First-principles data

Calculations on LiKSe (P4/nmm) (ε_[100] = +0.8%, uniaxial) with PET-OMat-S (machine-learned potential) yield a strain energy Es of 0.190 meV per atom and a uniaxial stress (+ tensile, − compressive) of 0.313 GPa.

With r²SCAN, we obtain for Li2La2Si3O10 (I4/mmm) a volume per atom of 10 A^3/atom.

Calculations on wurtzite MgO (P6₃mc) with GGA-PBEsol (remark: without LO-TO splitting) yield a highest-frequency Γ mode without LO–TO splitting of 526 cm⁻¹. In the lab, MgO (rocksalt, Fm-3m) shows a highest zone-centre phonon of 396 cm⁻¹ (single crystal, 300 K, infrared spectroscopic ellipsometry).

Calculations on BaCsI₃ (Pm3̄m) with TPSS (remark: doubtful) yield a hole effective mass (harmonic mean over directions) of 1.764 m_e.

Calculations on TiPtSi (Pnma) (-1.2% biaxial strain in the (100) plane) with r²SCAN yield a unit cell dimension a of 6.424 Å, a unit cell dimension b of 3.751 Å, a cell length c of 7.261 Å, a density of 10.29 g/cm³, a mean nearest-neighbor separation of 2.452 Å and a minimum first-shell coordination distance d_min of Ti of 2.621 Å. Experimentally, TiPtSi (Pnma) has a = 6.336, b = 3.802, c = 7.337 Å (powder XRD, on the paper's own axes).

With GGA-PBE, we obtain for Mn₃TiO₆ (R3) a ΔHf of -2.1 eV atom⁻¹.

With GGA-PBE, we obtain for Ni₃PdSi₄ (Pm) (in the PdNi₃Ge₄ lattice) an electronic DOS in a window of about ±0.2 eV centered on the Fermi energy of 0.342 states/eV per atom.

Calculations on Ga₅P₄As (I4̄) with r²SCAN yield a C33 of 137.2 GPa, a C44 of 70.43 GPa, a Poisson's ratio from the Hill-averaged bulk and shear moduli of 0.230, a Vickers hardness (empirical model) of 8.427 GPa, a longitudinal wave speed cL in a polycrystal of 6.019 km/s and a transverse wave speed cT in a polycrystalline solid of 3.566 km/s.

Calculations on AlBN₂ (Amm2) (external pressure of 2 GPa) with r²SCAN0 yield a calculated energy band gap of 4.5 eV.

Calculations on Ga₄InN₃As₂ (R3m) with GGA-PBEsol yield a ΔHf of -0.1 eV atom⁻¹.

With DFT-LDA, we obtain for NbVTaCN₂ (Amm2) (+1.5% isotropic strain within the (010) plane) an electronic DOS in a window of about ±0.4 eV centered on the Fermi energy of 0.307 states/eV per atom.

Calculations on YNaF₄ (R3̄m) with SevenNet-0 (machine-learned potential) yield a ΔHf of -3.6 eV atom⁻¹. As measured, YNaF4 (alloy, P-6) has a formation enthalpy of -2311 kJ/mol (298 K, oxide melt solution calorimetry).